DFT results

Fe7Ni (I4/mmm, no. 139) was studied in PBEsol, where its density of states N(E) averaged over approximately EF ± 0.4 eV equals 1.078 states/eV per atom, its spin polarization around the Fermi energy equals -5.90 % and its largest atomic spin magnetic moment equals 2.469 μ_B.

Within HSE06, Ca3Zn2Cd2 (Immm, no. 71) is found to have a density of states N(E) averaged over approximately EF ± 0.4 eV of 0.546 states/eV per atom, a G_Hill of 15.73 GPa, a modulus of elasticity (Hill average) of 40.32 GPa, a maximum phonon frequency at Γ (simulation cell) of 186.3 cm-1, a formation energy referenced to the Immm phases of Ca3Zn4 and Ca3Cd4 of -2.402 meV atom⁻¹ and a Poisson's ratio (Hill) of 0.282.

NbW3CN3 (Cm, no. 8) was studied in HSE06, where its density of states N(E) averaged over approximately EF ± 0.4 eV equals 0.310 states/eV per atom.

Within r2SCAN+SOC, SnGe11 (R3, no. 146) is found to have a density of states N(E) averaged over approximately EF ± 0.4 eV of 0.040 states/eV per atom.

The neutral point defect N_{i} in SrPd12 (Immm, no. 71) (supercell size: 26 atoms) was studied in PBEsol, where its density of states N(E) averaged over approximately EF ± 0.4 eV equals 1.248 states/eV per atom.

Within GAM, Mg4Ag5AuInHg (P2/m) is found to have a density of states N(E) averaged over approximately EF ± 0.4 eV of 0.263 states/eV per atom and a formation energy referenced to the P2/m phases of Mg4Ag6InHg and Mg4Au6InHg of -0.657 meV atom⁻¹.

A neutral N interstitial in HfTiN2 (P63/mmc) (32-atom cell) was studied in rev-vdW-DF2, where its density of states N(E) averaged over approximately EF ± 0.4 eV equals 0.179 states/eV per atom.

Within MS-PBEl, Lu substituting for Ba in Ba2Nb5O9 (P4/mmm) (1 in 4) is found to have a density of states N(E) averaged over approximately EF ± 0.4 eV of 0.239 states/eV per atom.

Within r2SCAN, the point defect Si_{Bi} in NaCl-type lutetium bismuthide (dopant: Si, 25%) is found to have a density of states N(E) averaged over approximately EF ± 0.4 eV of 0.309 states/eV per atom.

Within r2SCAN+SOC, the neutral point defect Au_{Zr} in Zr3PtNiAuZn3 (P3, no. 143) (supercell size: 27 atoms) is found to have a density of states N(E) averaged over approximately EF ± 0.4 eV of 0.557 states/eV per atom.

Within HSE06, the point defect P_{Te} in Pt2Te (P63/mmc, no. 194) (1-in-8 replacement) is found to have a density of states N(E) averaged over approximately EF ± 0.4 eV of 0.340 states/eV per atom.

ordered CaPd2Sn0.5Si1.5 (P-4m2, no. 115) was studied in r2SCAN, where its density of states N(E) averaged over approximately EF ± 0.4 eV equals 0.442 states/eV per atom.

Within PBEsol, the neutral point defect Va_{V} in ZrV4W (F-43m, no. 216) (supercell size: 24 atoms) is found to have a density of states N(E) averaged over approximately EF ± 0.4 eV of 1.174 states/eV per atom.

Within PBEsol, Ru2Cu3Al10 (P-1, no. 2) is found to have a density of states N(E) averaged over approximately EF ± 0.4 eV of 0.399 states/eV per atom.

The neutral point defect Ca_{Pd} in Ca2Pd6Sn (P-3, no. 147) (supercell size: 27 atoms) was studied in PBEsol, where its density of states N(E) averaged over approximately EF ± 0.4 eV equals 0.405 states/eV per atom.

Experimentally, Ni2Mo3O8 (P63mc) has an ordered moment of 1.1 μB (hexagonal, polar honeycomb M2Mo3O8 type, single crystal, for Ni, 2 K, single-crystal neutron diffraction). Within AM05, Ni2Mo3O8 (P63mc, no. 186) (remark: doubtful: a label or description may not fit the structure that was computed) is found to have a density of states N(E) averaged over approximately EF ± 0.4 eV of 0.450 states/eV per atom, a spin polarization around the Fermi energy of -40.83 % and a largest atomic spin magnetic moment of 1.454 μ_B.

Ti5MoC6 (C2/m, no. 12) was studied in r2SCAN, where its density of states N(E) averaged over approximately EF ± 0.4 eV equals 0.272 states/eV per atom.

The neutral point defect v_{Si} in Sr2RuCoSi2 (P-4m2, no. 115) (supercell size: 24 atoms) was studied in r2SCAN, where its density of states N(E) averaged over approximately EF ± 0.4 eV equals 0.648 states/eV per atom.

A neutral Co-on-Sc antisite in ScCoCuSn (F-43m) (32-atom cell) was studied in HISS, where its density of states N(E) averaged over approximately EF ± 0.4 eV equals 0.263 states/eV per atom, its spin polarization around the Fermi energy equals -17.16 %, its total spin moment ms of the cell equals 16.5 μ_B and its largest atomic spin magnetic moment equals 2.017 μ_B.

Within N12, InGa2B2Sb5 (Cm, no. 8) is found to have a density of states N(E) averaged over approximately EF ± 0.4 eV of 0.132 states/eV per atom.

Pd substituting for Au (next to 6 Al) in Sr2Au5Al5 (Pmmm) (1 in 10) was studied in v2-sregTM, where its density of states N(E) averaged over approximately EF ± 0.4 eV equals 0.398 states/eV per atom.

Within LDA, the point defect Bi_{Se} (site 3 of 7) in ordered ZrPtS0.5Se3.5 (P3m1, no. 156) (1-in-21 replacement) is found to have a density of states N(E) averaged over approximately EF ± 0.4 eV of 0.272 states/eV per atom.

Within HSE06, ordered Mg0.5Zn1.5LaGa2 (C222, no. 21) is found to have a density of states N(E) averaged over approximately EF ± 0.4 eV of 0.270 states/eV per atom.

The point defect Na_{Sr} in SrPt4Ga2Al (R-3m, no. 166) (1-in-4 replacement) was studied in HSE06, where its density of states N(E) averaged over approximately EF ± 0.4 eV equals 0.303 states/eV per atom.